Computed values

DFT-r2SCAN predicts that Y4ZnAl3 (P4/mmm, No. 123) has a volume of 23.2 A^3/atom.

DFT-r2SCAN gives IrIn3Sn (C2/m, No. 12) a volume of 24.1 A^3/atom.

DFT-r2SCAN predicts that Ba5Re3O15(NO3) (P63cm) has a volume of 15.7 A^3/atom. In the lab, Ba5Re3O15(NO3) (P63cm) shows a volume of 15.12 Å³/atom (diffraction).

DFT-r2SCAN gives Zr2O (P312, No. 149) a volume of 16.0 A^3/atom.

DFT-r2SCAN gives MgAt2O6 (P21) a volume of 14.1 A^3/atom.

r2SCAN+rVV10 gives Sr2InGeSe5 (Cmc21) a volume of 26.4 A^3/atom.

r2SCAN+rVV10 predicts that C14H15NO6 (P-1, No. 2) has a volume of 9.3 A^3/atom.

DFT-r2SCAN predicts that Pd2Pt8In (C2/m) has a volume of 15.5 A^3/atom.

DFT-r2SCAN predicts that BiSc4Se3 (Pmmm) has a volume of 22.1 A^3/atom.

DFT-r2SCAN predicts that AlIrO4 (Cmmm, No. 65) has a volume of 9.8 A^3/atom.

r2SCAN+rVV10 gives BaOsCl6 (R-3m, No. 166) a volume of 25.2 A^3/atom.

r2SCAN+rVV10 predicts that Cs2AgBr3Cl (Amm2, No. 38) has a volume of 40.3 A^3/atom.

DFT-r2SCAN predicts that Ag2BiSbSe4 (I-4m2, No. 119) has a volume of 24.4 A^3/atom.

r2SCAN+U gives In2PuCl6 (P21/c) a volume of 33.0 A^3/atom.

r2SCAN+rVV10 gives SmHCl2 (R3m) a volume of 20.6 A^3/atom.

DFT-r2SCAN predicts that LaY2SnN (P4/mmm, No. 123) has a volume of 23.7 A^3/atom.

DFT-r2SCAN gives Hf6Sn2C (Fm-3m, No. 225) a volume of 19.7 A^3/atom.

r2SCAN+rVV10 gives Ag2Te2Se5 (Ima2, No. 46) a volume of 27.8 A^3/atom.

r2SCAN+rVV10 predicts that C7H17Cl3NOTa (P-1, No. 2) has a volume of 10.7 A^3/atom.

DFT-r2SCAN gives Hf3Pd4Bi4 (I-42m, No. 121) a volume of 24.0 A^3/atom.

r2SCAN+rVV10 predicts that RbTlTeCl6 (P-31c, No. 163) has a volume of 33.1 A^3/atom.

DFT-r2SCAN predicts that Ag2Au4Zn3 (C2/m, No. 12) has a volume of 16.3 A^3/atom.

DFT-r2SCAN gives InNpO4 (Cmmm, No. 65) a volume of 13.7 A^3/atom.

r2SCAN+rVV10 predicts that ThTcI (R-3m) has a volume of 30.4 A^3/atom.